compound & space group & case & theory & remark & result & observed \\
\hline
trigonal GeO$_8$Si$_3$ & #156 & - & DFT-r2SCAN & doubtful & hole mass (harmonic mean over directions) 1.768 m_e & - \\
monoclinic SSeZn$_2$ & #8 & - & DFT-PBE & - & energy of formation -0.8 eV/atom & - \\
cubic Ag$_3$Sn & #221 & - & DFT-r2SCAN & - & density of states within about 0.2 eV of the Fermi level 0.289 states/eV per atom; mean Fermi velocity 12.11 10⁵ m/s & - \\
Hg2SSe & P3m1 & - & PBE+D3(BJ) & without LO-TO splitting & top optical phonon 265 cm-1 & - \\
Li6SiMoO8 & Pm & +3% biaxial strain in the (001) plane & DFT-PBE & - & volume 11 Å³/atom & - \\
tetragonal Cu$_2$NiZn & #123 & uniaxial strain ε = +0.8% along [110] & CHGNet 0.3.0 (machine-learned potential) & - & energy relative to the unstrained cell 0.295 meV/atom; uniaxial stress, positive in tension 0.951 GPa & - \\
tetragonal O$_9$Pb$_3$Ti$_2$Zr & #99 & - & SCAN & - & theoretical smallest direct gap 3.223 eV & - \\
CoI$_2$ & - & 2D slab, constrained to the FeI$_2$ lattice & DFT-r2SCAN & doubtful & electron affinity 5.0 eV & - \\
rhombohedral GeMgN$_2$ & #160 & - & PBE+D3(BJ) & - & volume 12 Å³/atom & - \\
3R-CuInO$_2$ & - & (10$\bar{1}$0) in-plane biaxial strain of +0.5% & PET-OMat-S (machine-learned potential) & without LO-TO splitting & top optical phonon 618 cm-1 & unstrained CuInO2 (3-layer polytype, R-3m): highest zone-centre phonon 678 cm⁻¹ (powder, Raman) \\
orthorhombic Ge$_2$SSe & #31 & - & DFT (LDA) & - & energy of formation -0.3 eV/atom & - \\
rhombohedral Fe$_3$In$_2$ & #166 & (0001) in-plane biaxial strain of +1% & DFT-PBEsol & - & density of states within about 0.2 eV of the Fermi level 0.859 states/eV per atom; spin polarisation near the Fermi level -49.21 %; largest spin moment on one atom 2.055 μB; energy relative to the unstrained cell 2.328 meV/atom; mean in-plane stress, positive in tension 2.496 GPa & - \\
cubic Ti & #229 & - & DFT (LDA) & - & volume 16 Å³/atom & volume 17.68 Å³/atom (298 K, diffraction) \\
tetragonal Al$_2$NiRu & #123 & - & DFT-PBEsol & - & energy of formation -0.7 eV/atom & - \\
Mn3Co4 & R-3m & -2% biaxial strain in the (0001) plane & MEAM (force field) & - & volume 11 Å³/atom & - \\
monoclinic Mo$_4$SeTe$_7$ & #6 & under biaxial strain of -2.4% in the (001) plane, other dimensions fixed & HSE06@PBE & - & theoretical band gap 1.0 eV & - \\